Within PET-MAD-S 1.6 (machine-learned potential), Al [Fm-3m] is found to have a bulk modulus of 83 GPa. As measured, it has a bulk modulus of 70 GPa.
Within DFT (r2SCAN), Cl6 K1 Na1 Pu1 [Cm, no. 8] is found to have a largest spin moment on one atom of 4.330 μB.
Within DFT-PBEsol, Ag5 Au2 [I4/mmm, no. 139] (under biaxial strain of -2% in the (100) plane) (remark: doubtful: the k-mesh, or the interpolation on it, may be too coarse) is found to have a density of states within about 0.2 eV of the Fermi level of 0.250 states/eV per atom.
In5 Ti3 [Cmmm, no. 65] was studied in MACE-MPA-0 (machine-learned potential), where its volume equals 20.2 Å³/atom.
Within DFT-PBEsol, Mg5 S3 Se2 [Immm, no. 71] is found to have a computed smallest direct gap of 1.919 eV.
C2 Si2 U3 [I4/mmm, no. 139] was studied in hybrid DFT (HSE06) (remark: doubtful: it relaxed to a cell whose proportions differ from the given one's by over 8%), where its computed band gap equals 0.00 eV.
Pd1 S6 Ta2 [C2/m, no. 12] (under biaxial strain of -1.5% in the (001) plane) was studied in r2SCAN+D3(BJ), where its volume equals 18.9 Å³/atom. Experiment gives unstrained Pd1 S6 Ta2 (C2/m) a volume of 19.25 Å³/atom (diffraction).
CrN (chromium nitride) [I4/mmm, no. 139] (-2% [100] uniaxial strain) was studied in DFT (r2SCAN), where its net magnetic moment equals 0.00 μB/atom.
Within DFT-PBEsol, Nb4 Pb3 [I4/mmm, no. 139] is found to have a volume of 20.6 Å³/atom.
Within vdW-DF2, Pt4Cu3Al [I4/mmm] is found to have a formation energy of -0.46 eV/atom.
Within DFT (r2SCAN), Mg4 O5 Sr1 [C2/m, no. 12] (under biaxial strain of +1.5% in the (001) plane) is found to have a volume of 11.4 Å³/atom.
Within DFT-PBEsol, Ag2 Al1 Au1 Sc4 [R3̄m, no. 166] (remark: without LO-TO splitting) is found to have a highest zone-center phonon frequency of 280 cm-1.
monoclinic strontium aluminate (under biaxial strain of -1% in the (100) plane) was studied in DFT (r2SCAN), where its volume equals 13.6 Å³/atom. Experiment gives unstrained SrAl2O4 (P21) a volume of 13.71 Å³/atom (diffraction).
As3 Ga5 N2 [R3m, no. 160] (keeping the Ga₅N₂P₃ lattice) was studied in DFT (r2SCAN), where its density of states within about 0.2 eV of the Fermi level equals 0.056 states/eV per atom.
Within DFT-PBEsol, Ga1 Mo4 Ni1 S8 [F4̄3m, no. 216] is found to have a lowest optical phonon at the zone centre (negative if imaginary) of 130.9 cm⁻¹.
Al1 Au2 B1 Se4 [I4̄, no. 82] (keeping the Ag₂AlBSe₄ lattice) was studied in hybrid DFT (HSE06), where its computed band gap equals 1.19 eV.
Within DFT-PBEsol, Ga4 Zr3 [Immm, no. 71] (under biaxial strain of +0.5% in the (001) plane) is found to have a density of states within about 0.2 eV of the Fermi level of 0.477 states/eV per atom, an energy relative to the unstrained cell of 0.584 meV/atom and a mean in-plane stress, positive in tension of 1.234 GPa.
Pd1 Pt1 Sc2 [P4/mmm, no. 123] was studied in DFT (r2SCAN), where its formation energy equals -1.14 eV/atom.
Within PBEsol+DMFT, BC2V6 [R-3] is found to have a largest lasting moment of a d shell in the paramagnet of 0.120 μB, a largest instantaneous moment of a d shell of 1.775 μB and a mass enhancement of the quasiparticles of 1.187.
Within DFT (r2SCAN), As1 O1 S1 [I4/mmm, no. 139] is found to have a volume of 15.0 Å³/atom.
Y3CuSnSe7 [P63] was studied in DFT (r2SCAN), where its computed band gap equals 1.37 eV.
Within PBE0, Cu2 Na1 S4 V1 [P4̄2m, no. 111] (keeping the NaCu₂VSe₄ lattice) is found to have a computed smallest direct gap of 2.963 eV.
Cu1 O2 V1 [P6₃/mmc, no. 194] (keeping the ScCuO₂ lattice) was studied in AM05, where its density of states within about 0.2 eV of the Fermi level equals 1.120 states/eV per atom, its spin polarisation near the Fermi level equals 100 % and its largest spin moment on one atom equals 1.894 μB.
Sn1 Ta1 [I4/mmm, no. 139] was studied in OFR2, where its density of states within about 0.2 eV of the Fermi level equals 0.770 states/eV per atom and its mean Fermi velocity equals 3.803 10⁵ m/s.
Within BEEF-vdW, Co1 Fe1 Ni3 [R3m, no. 160] (remark: doubtful: it includes the strain energy of another functional's geometry) is found to have a formation energy of 0.00 eV/atom.
Within PET-OMAD-S (machine-learned potential), Cu2CdSnSe3Te [Ama2] is found to have a volume of 25.3 Å³/atom.
Within r2SCAN+rVV10, SnO (tin monoxide) [Pca2₁, no. 29] (+3% [100] uniaxial strain) is found to have a volume of 19.5 Å³/atom. Experimentally, unstrained SnO (P4/nmm) has a volume of 18.13 Å³/atom (296 K, diffraction).
Ba3 Mo1 S6 [C2/m, no. 12] was studied in DFT-PBEsol, where its density equals 4.335 g/cm³, its mean distance to the nearest neighbour equals 2.574 Å, its lattice constant a equals 11.86 Å, its lattice constant b equals 6.898 Å, its lattice constant c equals 7.602 Å and its β of the conventional cell equals 120.4 °.
Within DFT (r2SCAN), Sn4CGe3 [P3m1] (+5.4% shear strain between [0001] and [1-100]) is found to have a density of states within about 0.2 eV of the Fermi level of 0.225 states/eV per atom, an energy relative to the unstrained cell of 6.446 meV/atom and a shear stress of 1.563 GPa.
Within MS0, δ′-niobium nitride (pressure: 1.5 GPa) is found to have a volume of 10.7 Å³/atom. As measured, NbN (P63/mmc) at ambient pressure has a volume of 10.55 Å³/atom (diffraction).
Within DFT (r2SCAN), Au5 Mn1 Sb1 [P4/mmm, no. 123] is found to have a bulk modulus of 110 GPa.
Within PET-OMat-S (machine-learned potential), UOS [P4/nmm] is found to have a bulk modulus of 118 GPa.